First-principles data

| Compound | Symmetry | Case | Method | Result | observed |
|---|---|---|---|---|---|
| hexagonal cadmium(II) telluride | P6$_3$/mmc | - | HSE06 | mean atomic volume 28.4 Å^3/atom | CdTe (F-43m): volume 34.01 Å³/atom (diffraction) |
| hexagonal YAuO$_2$ | P6$_3$/mmc | - | PBEsol | E$_f$ -2.31 eV per atom | - |
| orthorhombic Ti$_2$Pb | Cmcm | - | r2SCAN | E$_f$ -0.11 eV per atom | - |
| tetragonal Sc$_2$HfZrN$_4$ | P4/mmm | superlattice with 2/2 periodicity | PET-OMAD-S (machine-learned potential) | E$_f$ -2.09 eV per atom | - |